First-principles data

1. Cu4Ge (I4/m): r²SCAN ħω_ph at 50% of cumulative ρ(77 K) 14 meV
2. AlNi2YSr2O7 (Ima2): r²SCAN+U and HSE06 elastic constant C11 206 GPa, elastic constant C12 67.3 GPa, elastic constant C13 58.9 GPa, elastic constant C22 232 GPa, elastic constant C23 64.6 GPa, elastic constant C33 261 GPa
3. In3BF6 (Cmcm), mobile electrons: HSE06 + spin-orbit coupling thermopower at 600 K for a doping level of 1e+18 cm⁻³ -636 μV K⁻¹, thermopower at 600 K for a doping level of 1e+19 cm⁻³ -438 μV K⁻¹, thermopower at 600 K for a doping level of 1e+20 cm⁻³ -245 μV K⁻¹, thermopower at 600 K for a doping level of 1e+21 cm⁻³ -90 μV K⁻¹
4. KNa2GaO3 (Pnma): r²SCAN per-axis rms displacement of K atoms from equilibrium at 298 K 0.137 Å, per-axis rms displacement of Na atoms from equilibrium at 298 K 0.120 Å, per-axis rms displacement of Ga atoms from equilibrium at 298 K 0.075 Å, per-axis rms displacement of O atoms from equilibrium at 298 K 0.109 Å
5. SrSi2 (P4332), Sr 3d5/2 core level: HSE06 binding energy below the Fermi energy 132.68 eV
6. TiSrBaO4 (I4mm): r²SCAN refractive index n_⊥ for polarisation normal to c 2.175, refractive index for light polarized along the c axis 2.125
7. TaRhNiO6 (P4_2nm): r²SCAN+U mean on-site interatomic force constant (IFC) for Ni 210 N/m, mean on-site interatomic force constant (IFC) for Rh 586 N/m, mean on-site interatomic force constant (IFC) for Ta 292 N/m, mean on-site interatomic force constant (IFC) for O 222 N/m
8. Mo2AlTlO8 (P-3m1): HSE06 high-frequency dielectric constant 3.15, refractive index 1.78, birefringence 0.052, sub-gap reflectivity R 0.078, electronic polarisability 19.7 Å³ per formula unit
9. TaNbV2O6 (R3): r²SCAN+U maximum phonon frequency 681 cm-1, highest zone-center longitudinal optical phonon frequency 681 cm-1, ⟨ω_ph⟩ 349 cm-1, Debye temperature θ_D from the average phonon frequency 670 K, maximum phonon gap 40 cm-1, phonon zero-point energy E_ZP 65.0 meV/atom
10. Co3Ta (R-3m): r²SCAN phonon contribution to the Helmholtz free energy (T = 50 K) 35 meV/atom, phonon contribution to the Helmholtz free energy (T = 100 K) 33 meV/atom, phonon contribution to the Helmholtz free energy (T = 200 K) 17 meV/atom, phonon contribution to the Helmholtz free energy (T = 298 K) -9 meV/atom, phonon contribution to the Helmholtz free energy (T = 600 K) -130 meV/atom, phonon contribution to the Helmholtz free energy (T = 1000 K) -351 meV/atom
11. ScGaMoO6 (P42nm): r²SCAN (remark: signs depend on the cell's orientation) linear electrooptic coefficient r33 (electronic only) 0.90 pm/V, linear electrooptic coefficient r13 (electronic only) 0.67 pm/V, linear electrooptic coefficient r51 (electronic only) 0.63 pm/V
12. Ag2In2SiS6 (Cc): r²SCAN (remark: signs depend on the cell's orientation) NLO coefficient d11 7.17 pm/V, NLO coefficient d32 7.00 pm/V, NLO coefficient d31 4.72 pm/V, NLO coefficient d13 -4.46 pm/V, NLO coefficient d33 -4.35 pm/V, NLO coefficient d12 0.83 pm/V
13. ZrGe2O6 (P-31m): r²SCAN high-frequency dielectric constant 4.28, ε_ionic 16.3, refractive index 2.07, birefringence 0.004, sub-gap reflectivity R 0.121, electronic polarisability 11.7 Å³ per formula unit
14. CaMgGe2O6 (C2/c), holes: r²SCAN + spin-orbit coupling (S²σ/τ)_max at T = 300 K 11 ×10¹⁰ W/(m K² s), (S²σ/τ)_max at T = 600 K 17 ×10¹⁰ W/(m K² s), (S²σ/τ)_max at T = 900 K 19 ×10¹⁰ W/(m K² s)
15. Sc2GeTe4 (C2/m), 300 K: r²SCAN+rVV10 phononic part of the thermal conductivity for heat flow along the crystallographic a axis 1.1 W/m-K, b-axis lattice thermal conductivity 1.4 W/m-K, phonon thermal conductivity parallel to c 1.1 W/m-K
16. SrP3 (C2/m), mobile electrons: HSE06 + spin-orbit coupling (S²σ/τ)_max at T = 300 K 7.8 ×10¹⁰ W/(m K² s), (S²σ/τ)_max at T = 600 K 22 ×10¹⁰ W/(m K² s), (S²σ/τ)_max at T = 900 K 37 ×10¹⁰ W/(m K² s)
17. 19H-SiC (P3m1): HSE06 high-frequency dielectric constant 6.46, refractive index 2.54, birefringence 0.042, sub-gap reflectivity R 0.189, electronic polarisability 3.18 Å³ per formula unit; vs experiment: SiC (6-layer polytype, P63mc): size of the birefringence 0.043 (at 589 nm, Thibault's sodium-light value); SiC (hexagonal, P63mc): refractive index 2.68 (single crystal, at 495.9 nm, 298 K); SiC (α): electronic permittivity 6.7 (from n squared)
18. BaCuAs (P-6m2): HSE06 + spin-orbit coupling undoped electrical conductivity over relaxation time along the a axis at 600 K 0.10 ×10¹⁸ per Ω m s, undoped electrical conductivity over relaxation time along the a axis at 900 K 1.0 ×10¹⁸ per Ω m s, intrinsic c-axis conductivity normalised by the relaxation time τ at 600 K 0.027 ×10¹⁸ per Ω m s, intrinsic c-axis conductivity normalised by the relaxation time τ at 900 K 0.27 ×10¹⁸ per Ω m s
19. Pb3Li14K2O14 (Immm): r²SCAN mean on-site interatomic force constant (IFC) for K 25 N/m, mean on-site interatomic force constant (IFC) for Li 89 N/m, mean on-site interatomic force constant (IFC) for Pb 362 N/m, mean on-site interatomic force constant (IFC) for O 151 N/m
20. AlPtNd (Pnma): r²SCAN electron-phonon coupling strength 0.58, partial λ of the lowest three phonon branches relative to λ_tot 28 %, superconducting critical temperature T_c in the absence of 4f moments 1.5 K, SC transition temperature including gap anisotropy in the absence of 4f moments 1.5 K, T_c (McMillan, no 4f moments) 1.7 K, T_c (Allen-Dynes, no 4f moments) 1.7 K
21. Bi2SrSe4 (R-3m), 300 K: r²SCAN+rVV10 κ-weighted median phonon group velocity for transport along the most conductive direction 1.2 km s⁻¹, κ-weighted median phonon lifetime for transport along the most conductive direction 14 ps
22. delta-ULu6O12: r²SCAN per-axis rms displacement of Lu atoms from equilibrium at 0 K 0.030 Å, per-axis rms displacement of U atoms from equilibrium at 0 K 0.024 Å, per-axis rms displacement of O atoms from equilibrium at 0 K 0.056 Å
23. ZnTa2O6 (P321), at 600 K: r²SCAN frequency at 50% cumulative lattice thermal conductivity 53 cm-1, frequency at 90% cumulative lattice thermal conductivity 186 cm-1
24. AuAgF4 (Fddd): r²SCAN specific heat at constant volume at 298 K 0.342 kJ/(kg K)